Simulation summary

wurtzite InSb was studied in PBE (remark: doubtful), where its elastic constant C44 equals 15.56 GPa, its Poisson's ratio (Hill average) equals 0.278, its Vickers hardness (empirical estimate) equals 2.910 GPa, its longitudinal speed of sound in a polycrystal equals 3.408 km/s, its transverse speed of sound in a polycrystal equals 1.889 km/s and its elastic Debye temperature equals 189.1 K. Experiment gives InSb (F-43m) a Knoop hardness of 2.16 GPa, a longitudinal speed of sound of 3.4 km/s and a transverse speed of sound of 1.91 km/s (293 K). Experiment gives InSb (sphalerite, F-43m) a Poisson's ratio of 0.27. Experiment gives InSb (zincblende, F-43m) a Debye temperature of 203 K (300 K).
CuO [P63mc] was studied in PET-OMat-S (machine-learned potential), where its elastic constant C44 equals 14.84 GPa, its Poisson's ratio (Hill average) equals 0.430, its longitudinal speed of sound in a polycrystal equals 5.323 km/s, its transverse speed of sound in a polycrystal equals 1.862 km/s and its elastic Debye temperature equals 278.9 K. In experiments on CuO (C2/c), the Poisson's ratio is 0.31 (polycrystal, measured elastic data extrapolated to full density) and the Debye temperature is 390 K (calorimetric, low-temperature heat capacity).
rhombohedral PbHgSSe [R3m] was studied in PBE, where its elastic constant C44 equals -15.71 GPa.
Within PET-OMAD-S (machine-learned potential), trigonal Al2NP [P3m1] is found to have an elastic constant C44 of 35.52 GPa, a Poisson's ratio (Hill average) of 0.319, a Vickers hardness (empirical estimate) of 6.932 GPa, a longitudinal speed of sound in a polycrystal of 7.935 km/s, a transverse speed of sound in a polycrystal of 4.091 km/s and an elastic Debye temperature of 553.3 K.
cubic cesium cadmium lead iodide (Cs2CdPbI6) [Fm-3m] was studied in PBEsol, where its elastic constant C44 equals 5.21 GPa, its Poisson's ratio (Hill average) equals 0.328, its longitudinal speed of sound in a polycrystal equals 2.463 km/s, its transverse speed of sound in a polycrystal equals 1.247 km/s and its elastic Debye temperature equals 117.4 K.
rhombohedral niobium tin oxide (NbSnO4) [R-3m] was studied in SevenNet-l3i5 (machine-learned potential), where its elastic constant C44 equals 109.7 GPa, its Poisson's ratio (Hill average) equals 0.279, its longitudinal speed of sound in a polycrystal equals 5.724 km/s, its transverse speed of sound in a polycrystal equals 3.170 km/s and its elastic Debye temperature equals 466.4 K.
hexagonal NbSiC2 [P63mc] was studied in PET-OMAD-S (machine-learned potential), where its elastic constant C44 equals 43.20 GPa, its Poisson's ratio (Hill average) equals 0.326, its longitudinal speed of sound in a polycrystal equals 7.741 km/s, its transverse speed of sound in a polycrystal equals 3.935 km/s and its elastic Debye temperature equals 570.5 K.
Within MACE-MPA-0 (machine-learned potential), trigonal europium tin nitride (EuSnN2) [P3m1] is found to have an elastic constant C44 of 5.59 GPa, a Poisson's ratio (Hill average) of 0.454, a longitudinal speed of sound in a polycrystal of 3.313 km/s, a transverse speed of sound in a polycrystal of 0.966 km/s and an elastic Debye temperature of 125.2 K.
tetragonal zirconium titanium niobium nitride (ZrTiNbN3) [I4mm] was studied in PET-OMat-S (machine-learned potential), where its elastic constant C44 equals 68.35 GPa.
trigonal tantalum cobalt nickel silicide (Ta3Co2NiSi3) [P3m1] was studied in PET-OMat-S (machine-learned potential), where its elastic constant C44 equals 52.86 GPa, its Poisson's ratio (Hill average) equals 0.338, its longitudinal speed of sound in a polycrystal equals 5.151 km/s, its transverse speed of sound in a polycrystal equals 2.546 km/s and its elastic Debye temperature equals 343.7 K.
Within PBEsol, B2 NiGa [Pm-3m] is found to have an elastic constant C44 of 95.65 GPa and a Poisson's ratio (Hill average) of 0.374.
Within SevenNet-0 (machine-learned potential), Al2S2Te [I41md] is found to have an elastic constant C44 of 16.34 GPa, a Poisson's ratio (Hill average) of 0.203, a longitudinal speed of sound in a polycrystal of 3.590 km/s, a transverse speed of sound in a polycrystal of 2.191 km/s and an elastic Debye temperature of 241.6 K.
hexagonal barium gallium nitride (Ba6GaN5) [P63/mcm] was studied in MACE-MPA-0 (machine-learned potential), where its elastic constant C44 equals 10.09 GPa and its Poisson's ratio (Hill average) equals 0.343.
Within PET-MAD-S 1.6 (machine-learned potential), MoHfSiN [R3m] is found to have an elastic constant C44 of 108.9 GPa, a Poisson's ratio (Hill average) of 0.323, a longitudinal speed of sound in a polycrystal of 5.511 km/s, a transverse speed of sound in a polycrystal of 2.817 km/s and an elastic Debye temperature of 392.5 K.
tetragonal titanium ruthenium oxide (TiRuO4) [P-421m] was studied in SevenNet-0 (machine-learned potential), where its elastic constant C44 equals 70.16 GPa.
Within PBEsol, tetragonal In3P2Sb [I-4m2] (remark: doubtful) is found to have an elastic constant C44 of 32.81 GPa, a Poisson's ratio (Hill average) of 0.318, a Vickers hardness (empirical estimate) of 3.578 GPa, a longitudinal speed of sound in a polycrystal of 4.140 km/s, a transverse speed of sound in a polycrystal of 2.138 km/s and an elastic Debye temperature of 234.1 K.
Within PET-OMat-S (machine-learned potential), trigonal HfNb2CN2 [P-3m1] is found to have an elastic constant C44 of 152.3 GPa, a Poisson's ratio (Hill average) of 0.272, a longitudinal speed of sound in a polycrystal of 6.402 km/s, a transverse speed of sound in a polycrystal of 3.580 km/s and an elastic Debye temperature of 526.0 K.
cubic Nb [Im-3m] was studied in r²SCAN, where its elastic constant C44 equals 11.42 GPa, its Poisson's ratio (Hill average) equals 0.438, its longitudinal speed of sound in a polycrystal equals 4.885 km/s, its transverse speed of sound in a polycrystal equals 1.626 km/s and its elastic Debye temperature equals 210.2 K. When Nb (Im-3m) is measured, the C44 is 28.7 GPa (single crystal, 300 K), the Poisson's ratio is 0.38 (bcc, 293 K), the longitudinal speed of sound is 4.92 km/s (polycrystal, 293 K), the transverse speed of sound is 2100 m/s, or 2.1 km/s (bcc) and the Debye temperature is 277 K (calorimetric, low-temperature specific heat).
cubic titanium nitride (TiN) [Fm-3m] (using the InN cell parameters) was studied in r²SCAN, where its elastic constant C44 equals 125.7 GPa and its Poisson's ratio (Hill average) equals 0.137. In experiments on unstrained TiN (cubic, Fm-3m), the Poisson's ratio is 0.19.
Within PET-OMat-S (machine-learned potential), tetragonal niobium phosphide (NbP) [I41md] is found to have an elastic constant C44 of 110.1 GPa, a Poisson's ratio (Hill average) of 0.252, a longitudinal speed of sound in a polycrystal of 7.123 km/s, a transverse speed of sound in a polycrystal of 4.101 km/s and an elastic Debye temperature of 536.3 K. Measurements on it find a C44 of 109 GPa (tetragonal non-centrosymmetric, single crystal, 77 K, ultrasound pulse-echo).
Ga5InAs6 [P3m1] was studied in PET-OMat-S (machine-learned potential), where its elastic constant C44 equals 30.51 GPa, its Poisson's ratio (Hill average) equals 0.247, its Vickers hardness (empirical estimate) equals 5.148 GPa, its longitudinal speed of sound in a polycrystal equals 4.465 km/s, its transverse speed of sound in a polycrystal equals 2.587 km/s and its elastic Debye temperature equals 293.1 K.
Within PBEsol, rhombohedral ordered GeS0.5Se0.5 [R-3m] is found to have an elastic constant C44 of 73.37 GPa, a Poisson's ratio (Hill average) of 0.201, a longitudinal speed of sound in a polycrystal of 5.111 km/s, a transverse speed of sound in a polycrystal of 3.126 km/s and an elastic Debye temperature of 377.1 K.
Within PET-OMat-S+D3(BJ) (machine-learned potential), trigonal Be2AsI [P3m1] is found to have an elastic constant C44 of 8.43 GPa and a Poisson's ratio (Hill average) of 0.280.
Within MACE-MPA-0 (machine-learned potential), trigonal indium gallium arsenide (In2GaAs3) [P3m1] (using the In2GaP3 cell parameters) is found to have an elastic constant C44 of 17.58 GPa, a Poisson's ratio (Hill average) of 0.385, a longitudinal speed of sound in a polycrystal of 4.437 km/s, a transverse speed of sound in a polycrystal of 1.918 km/s and an elastic Debye temperature of 221.2 K.